At the r2SCAN+rVV10 level, Ru2Si [Fm-3m, No. 225] shows a formation energy of -0.11 eV atom⁻¹.
At the PBEsol level, Ba2MgF6 [I4/mmm] shows a formation energy of -3.77 eV atom⁻¹.
According to MS-B86bl, SnNiAu2 [P4/mmm, No. 123] has a formation energy of -0.03 eV atom⁻¹.
At the PBEsol level, ScCuSe2 [P4/mmm, No. 123] shows a formation energy of -0.95 eV atom⁻¹.
At the LDA level, Cu3Ni2Pt [P-6m2, No. 187] shows a formation energy of 0.05 eV atom⁻¹.
At the PBEsol level, AlZn2Ca2 [Immm, No. 71] shows a formation energy of -0.29 eV atom⁻¹.
At the HSE06 level, V6AlZn [Amm2] (remark: doubtful: it includes the strain energy of another functional's geometry) shows a formation energy of -0.10 eV atom⁻¹.
At the PET-OMAD-S (machine-learned potential) level, BiAl4AsSb2 [R3m, No. 160] shows a formation energy of -0.10 eV atom⁻¹.
At the HSE06 level, Cu2Sr [I41/amd, No. 141] shows a formation energy of -0.06 eV atom⁻¹.
At the BLYP level, CdSrBaB2O6 [Cm, No. 8] (remark: doubtful: it includes the strain energy of another functional's geometry) shows a formation energy of -2.58 eV atom⁻¹.
According to r2SCAN+D3(BJ), ZnCdMgO3 [Cm, No. 8] has a formation energy of -1.89 eV atom⁻¹.
At the r²SCAN level, LuInAl2O6 [P-3m1] shows a formation energy of -3.04 eV atom⁻¹.
At the LDA level, AlCa2C4 [I4/mmm, No. 139] (remark: doubtful: it includes the strain energy of another functional's geometry) shows a formation energy of 1.39 eV atom⁻¹.
At the PET-MAD-S 1.6+D3(BJ) (machine-learned potential) level, ordered AlP0.2As0.6Sb0.2 [Imm2, No. 44] shows a formation energy of -0.52 eV atom⁻¹.
At the PET-OMat-S+D3(BJ) (machine-learned potential) level, ordered Mg0.25Hg0.25Zn0.5Te [I-42m, No. 121] shows a formation energy of -0.40 eV atom⁻¹.
At the SevenNet-l3i5 (machine-learned potential) level, PtRb2Se2 [Immm, No. 71] shows a formation energy of -0.91 eV atom⁻¹.
According to r2SCAN+D3(BJ)-ATM, Na2Be2AsP [Imma] has a formation energy of -0.55 eV atom⁻¹.
According to r2SCAN+D3(BJ), Mg2LaNbO6 [R3] (remark: doubtful: it includes the strain energy of another functional's geometry) has a formation energy of -3.19 eV atom⁻¹.
According to r²SCAN, half-Heusler ScPdSb [F-43m] has a formation energy of -1.15 eV atom⁻¹.
At the LDA level, ZrTiO4 [Pc] (remark: doubtful: it includes the strain energy of another functional's geometry) shows a formation energy of -3.83 eV atom⁻¹. Measurements on ZrTiO4 (orthorhombic alpha-PbO2 type, disordered, Pbcn) find a formation enthalpy of -3.481 eV/atom (powder, 298 K, oxide-melt solution calorimetry with tabulated oxide enthalpies).
According to PBEsol, InVF3 [Pm-3m, No. 221] has a formation energy of -2.06 eV atom⁻¹.
At the revTPSS level, Ru6AlNb2Ti3 [C2/m, No. 12] (remark: doubtful: it includes the strain energy of another functional's geometry) shows a formation energy of -0.63 eV atom⁻¹.
At the r2SCAN+D3(BJ) level, InScRbCsO4 [P2/m, No. 10] shows a formation energy of -2.31 eV atom⁻¹.
At the LDA level, Al2CuAgTi2 [P-6m2, No. 187] (remark: doubtful: it includes the strain energy of another functional's geometry) shows a formation energy of -0.24 eV atom⁻¹.
According to PBEsol, trigonal barium disilicide has a formation energy of -0.44 eV atom⁻¹. Experimentally, BaSi2 (Pnma) has a formation enthalpy of -140 kJ/mol (powder, Knudsen effusion vapour pressures).
At the HSE06 level, LiCo5 [P4/mmm, No. 123] shows a formation energy of -0.04 eV atom⁻¹.
At the LDA level, TeAsBr [P3m1, No. 156] shows a formation energy of -0.39 eV atom⁻¹.
According to HSE06, CuScMg2 [P4mm, No. 99] (remark: doubtful: it includes the strain energy of another functional's geometry) has a formation energy of -0.12 eV atom⁻¹.
At the HSE06 level, RuYLa2Ca [P4/mmm, No. 123] (remark: doubtful: it includes the strain energy of another functional's geometry) shows a formation energy of -0.21 eV atom⁻¹.
At the MS0 level, ordered W1.5Mo0.5Ru [Cmmm, No. 65] (remark: doubtful: it includes the strain energy of another functional's geometry) shows a formation energy of 0.17 eV atom⁻¹.
According to PBEsol, Ga2AlNP2 [I-4m2] has a formation energy of -0.34 eV atom⁻¹.
According to r2SCAN+rVV10, PtSnS2Se2 [P3m1, No. 156] has a formation energy of -0.48 eV atom⁻¹.